## NiCoPtIr$_3$ (Pc), 2 + 2 superlattice
r²SCAN results
remark: doubtful: it includes the strain energy of another functional's geometry
formation energy: 0.08 eV atom⁻¹

## PtNiGe$_4$ (P2$_1$2$_1$2), 2 + 2 superlattice
r²SCAN results
density ρ: 9.075 g/cm^3
average distance from each atom to its closest neighbor: 2.423 angstrom
cell parameter a: 5.710 angstrom
b-axis length: 6.015 angstrom
lattice parameter c: 5.800 angstrom
mean interatomic distance between platinum and its 6 nearest neighbouring atoms: 2.520 angstrom

## TiZrHf$_2$C$_2$Si$_2$ (Pm), 1 + 1 superlattice
GGA-PBEsol results
computed band gap: 0.00 eV

## Hf2Ti2PdCu (Cmmm), 1 + 1 superlattice
MACE-MPA-0 (machine-learned potential) results
formation energy: -0.28 eV atom⁻¹

## ScCdMgN (P2/m), 3 + 3 superlattice
DFT-LDA results
computed band gap: 0.00 eV

## InCuAu$_4$ (Cmmm)
mBEEF results
remark: doubtful: it includes the strain energy of another functional's geometry
formation energy: -0.10 eV atom⁻¹

## GaAlNp (P6/mmm), 2 + 2 superlattice
HSE results
N(E) within ~0.4 eV of E$_F$: 0.531 states/eV per atom
spin polarization near the Fermi level: 15.85 %
largest atomic spin magnetic moment: 3.837 Bohr magnetons

## PtPdCoFe$_3$ (P2/m), 2 + 2 superlattice
r²SCAN results
N(E) within ~0.4 eV of E$_F$: 0.498 states/eV per atom
spin polarization near the Fermi level: -51.29 %
largest atomic spin magnetic moment: 3.115 Bohr magnetons

## Pd3CuIn (C2/c)
r²SCAN results
formation energy: -0.37 eV atom⁻¹

## Pd$_2$Ti (I4/mmm)
DFT-LDA results
N(E) within ~0.4 eV of E$_F$: 0.654 states/eV per atom

## HfPd3 (Pm-3m)
r²SCAN results
V/N: 15.8 Å^3/atom
measured: HfPd3 (P63/mmc): volume = 15.57 Å³/atom (diffraction)

## inverse Heusler Mn2CoGe (F-43m)
DFT-LDA results
remark: doubtful: the average over energy may be far from the value at the Fermi level itself, and can even change the other way
spin polarization near the Fermi level: 59.12 %

## RhNiCs$_2$S$_4$ (P2/m), 3 + 3 superlattice
HSE results
V/N: 22.3 Å^3/atom

## Ga$_2$Al$_2$Se$_3$STe$_2$ (Pm), 2 + 2 superlattice
HSE results
density ρ: 4.207 g/cm^3
average distance from each atom to its closest neighbor: 2.407 angstrom
cell parameter a: 7.290 angstrom
b-axis length: 7.275 angstrom
lattice parameter c: 10.69 angstrom
cell angle beta (conventional cell): 91.58 °

## V2FeRu (P4/mmm), 1 + 1 superlattice
RPA@PBEsol results
remark: doubtful: it includes the strain energy of another functional's geometry
formation energy: -0.18 eV atom⁻¹

## Nb2IrPtSi2 (Pmc21), 1 + 1 superlattice
r²SCAN results
formation energy: -0.90 eV atom⁻¹

## CdBaSb$_2$ (P4/nmm)
SG4 results
V/N: 30.4 Å^3/atom

## Ge2AsP (Amm2), 1 + 1 superlattice
r2SCAN+rVV10 results
N(E) within ~0.4 eV of E$_F$: 0.230 states/eV per atom

## NbTaS$_4$ (P$\bar{3}$m1), 4 + 4 superlattice
HSE06+D3(BJ) results
formation energy: -1.28 eV atom⁻¹

## Ni$_6$SrBa (R$\bar{3}$m), 2 + 2 superlattice
PET-OMat-S (machine-learned potential) results
formation energy: -0.02 eV atom⁻¹

## PtNiCo$_4$ (P2$_1$/m), 4 + 4 superlattice
SOGGA results
N(E) within ~0.4 eV of E$_F$: 1.114 states/eV per atom
spin polarization near the Fermi level: -57.97 %
largest atomic spin magnetic moment: 1.725 Bohr magnetons

## CaMg2Se3 (P-3m1)
HSE results
CBM effective mass: 0.36 m_e

## monoclinic Cu4Ge2TeSSe4 (No. 8), 1 + 1 superlattice
rSCAN results
formation energy: -0.26 eV atom⁻¹

## FeMoCoPt (P4/mmm), 2 + 2 superlattice
BEEF-vdW results
remark: doubtful
formation energy: -0.10 eV atom⁻¹

## AlB2-type ZrB$_2$
HSE results
N(E) within ~0.4 eV of E$_F$: 0.093 states/eV per atom
Voigt–Reuss–Hill shear modulus: 252.0 GPa
Hill-averaged Young's modulus: 567.2 GPa
C11: 604.4 GPa
C12: 57.81 GPa
C13: 120.9 GPa
measured: shear modulus = 225 GPa (ceramic), Young's modulus = 503 GPa (297 K), C11 = 567.8 GPa (single crystal, 300 K), C12 = 56.9 GPa (single crystal, 300 K), C13 = 121 GPa (hexagonal)

## YSiGe (P6/mmm), 1 + 1 superlattice
DFT-LDA results
V/N: 19.3 Å^3/atom

## Co$_4$NbTi (F$\bar{4}$3m), 1 + 1 superlattice
WC results
N(E) within ~0.4 eV of E$_F$: 1.560 states/eV per atom
spin polarization near the Fermi level: -10.75 %
largest atomic spin magnetic moment: 0.403 Bohr magnetons

## InZr$_6$Hf (P$\bar{6}$m2)
r²SCAN results
cell parameter a: 6.405 angstrom
lattice parameter c: 5.157 angstrom
density ρ: 7.618 g/cm^3
average distance from each atom to its closest neighbor: 3.155 angstrom
mean interatomic distance between zirconium and its 12 nearest neighbouring atoms: 3.191 angstrom

## Mn2Rh2Co2AlGa (P-4m2), 2 + 2 superlattice
GGA-PBEsol results
density ρ: 8.950 g/cm^3
average distance from each atom to its closest neighbor: 2.515 angstrom
cell parameter a: 4.112 angstrom
lattice parameter c: 11.64 angstrom
mean interatomic distance between gallium and its 8 nearest neighbouring atoms: 2.522 angstrom
mean interatomic distance between aluminum and its 8 nearest neighbouring atoms: 2.515 angstrom

## B19 WIr (Pmma)
RPA@r2SCAN results
formation energy: -0.32 eV atom⁻¹

## Lu6InPbC2 (P4/mmm), 1 + 1 superlattice
MACE-MPA-0 (machine-learned potential) results
Voigt–Reuss–Hill shear modulus: 63.79 GPa
Hill-averaged Young's modulus: 153.9 GPa
Poisson's ratio (Hill): 0.207
aggregate compressional wave velocity V$_P$: 4.050 km/s
transverse wave speed c$_T$ in a polycrystalline solid: 2.463 km/s
θ$_D$ from the mean sound velocity: 288.9 K

## Pd$_6$NbTa (Pmm2), 1 + 1 superlattice
GGA-PBEsol results
formation energy: -0.48 eV atom⁻¹